Computed values

According to r2SCAN+rVV10, Li2MgO2 in P-3m1 has a density of 2.79 g/cm³, an energy above competing phases of 31 meV/atom and a cohesive energy of 4.53 eV/atom.
According to r²SCAN, Mn2Fe3O2 in I4/mmm has a formation energy of -0.9 eV/atom.
According to r²SCAN, the (100) surface of ZrAl2 in Fd-3m has a work function of 3.8 eV.
According to HSE06, TlDy15O23(O2) in No. 1 (remark: 4f levels left out) has a theoretical least direct gap of 4.16 eV and a theoretical band gap with spin-orbit coupling of 4.09 eV.
According to r2SCAN+rVV10, Se7S2 in No. 5 has a formation energy of 0.0 eV/atom.
At the HSE06 level, antiperovskite Sr3SbN in No. 221 shows a theoretical least direct gap of 0.95 eV and a theoretical band gap with spin-orbit coupling of 0.86 eV. As measured, it has an optical gap of 1.15 eV (at an unstated temperature, by diffuse reflectance, on a powder) and a band gap of 1.15 eV (powder, diffuse reflectance).
At the r2SCAN+rVV10 level, Na2TiS3 in No. 12 shows a bulk modulus of 52 GPa.
According to r2SCAN+rVV10, TlBaBiTeO6 in No. 216 has a formation energy of -1.7 eV/atom.
At the BEEF-vdW, on RPBE's structures level, a ScAu2Ga(130) slab in No. 63 (slab: large) shows an adsorption energy of H by BEEF-vdW of -0.16 eV, an adsorption energy of S by BEEF-vdW of -2.18 eV and an adsorption energy of H less that of S by BEEF-vdW of 2.02 eV.
At the r²SCAN level, the neutral O vacancy in Nb38WO40 in No. 75 (O-rich) shows a formation energy of 0.5 eV.
According to r2SCANh, CaCuP in No. 194 has a theoretical band gap of 0.5 eV. As measured, CaCuP (hexagonal, planar Cu-P sheets, P63/mmc) has a band gap of 0.9 eV (film, optical transmission and reflection).
At the RPBE level, a Mo5As4(001) slab in No. 87 (slab: large) shows an adsorption energy of N by RPBE of -2.29 eV.
At the r²SCAN level, a TiMoC2(10-13) slab in No. 194 shows a work function of 3.9 eV.
According to r2SCAN+rVV10, NiCoCrNbO6 in No. 146 has a largest atomic moment of 2.48 μB, a magnetisation of 0.46 T and a lead of parallel spins over the best other order of -45 meV per magnetic atom.
At the r²SCAN level, Tb6ThSe8 in No. 225 shows a density of 7.90 g/cm³, an energy above competing phases of 35 meV/atom and a states at Fermi level of 0.51 per eV per atom.
At the r²SCAN level, the (120) surface of Cu2CdSiSe4 in Pmn21 shows a surface energy of 0.2 J/m2.
According to r2SCAN+rVV10, a RhTe2(110) slab in No. 205 has a work function of 4.9 eV.
According to r²SCAN, Ta2PtC in No. 194 has a density of 16.68 g/cm³, an energy above competing phases of 80 meV/atom, a cohesive energy of 7.97 eV/atom and a states at Fermi level of 0.67 per eV per atom.
At the HSE06, as a correction to r2SCAN level, a CuZn10GaS12(10-10) slab in No. 157 (against: water) shows an ionisation energy by HSE06 of 5.53 eV and an electron affinity by HSE06 of 3.73 eV.
According to r²SCAN, Zr5Ni6Sn5 in No. 119 has a shear modulus of 72 GPa and a Young's modulus of 184 GPa.
According to r2SCAN (on a learned potential's structures, which DFT didn't relax again where its forces were small, with any size correction from that potential's own relaxations), InGa2AlO6 in No. 11 (ion: H, by: interstitial, directions: 1) has a migration barrier for interstitial H along the easiest path of 0.13 eV.
At the r²SCAN level, Ra4ThO6 in No. 167 shows a formation energy of -2.9 eV/atom.
At the r²SCAN level, the (01-15) surface of ZnAl4 in R-3m shows a work function of 4.1 eV.
According to r2SCAN+U+rVV10, Fe(NO3)2 in No. 61 has a formation energy of -0.6 eV/atom.
According to HSE06, ZnBe6O7 in No. 146 has a theoretical least direct gap of 7.37 eV, a density of 3.70 g/cm³ and an energy above competing phases of 58 meV/atom.
At the the study of a defect (r2SCAN+rVV10, along one configuration coordinate) level, Zn incorporated on the Mg sublattice in ordered MgTe0.25Se0.75 in No. 121 shows a width of the defect's emission band at half its height, at 300 K of 0.40 eV and a defect's Huang-Rhys factor of 19.6.
According to r²SCAN, Zr11TiGe2N4Te2 in No. 25 has a bulk modulus of 154 GPa.
According to r²SCAN, Li2CdSiO4 in No. 121 has a theoretical least direct gap of 3.96 eV.
At the r2SCAN+U+rVV10 level, a CuGeO3(001) slab in No. 12 shows an ionization energy of 7.2 eV.
At the r2SCAN+U level, Sr16Co7PdMo8O48 in P1 shows a volume of 12 Å³/atom.
According to r2SCAN+rVV10, Cu4Sn2I in No. 166 has a volume of 20 Å³/atom.
At the r²SCAN level, the (112) surface of AcNi2As2 in P4/nmm (no spin) shows a work function of 3.6 eV.